Computed values

compound, symmetry, method, result, expt.
gallium trichloride, No. 12, HSE06, formation enthalpy -1.24 eV atom⁻¹, "formation enthalpy = -525 kJ/mol (298 K, thermochemical tables)"
jalpaite (Ag3CuS2), -, rVV10, formation enthalpy -0.06 eV atom⁻¹, -
ilmenite iron(II) titanate, -, PBE0, calculated band-gap energy 3.14 eV, -
L21 Pd2HfAl, -, revPBE+D3, formation enthalpy -0.80 eV atom⁻¹, -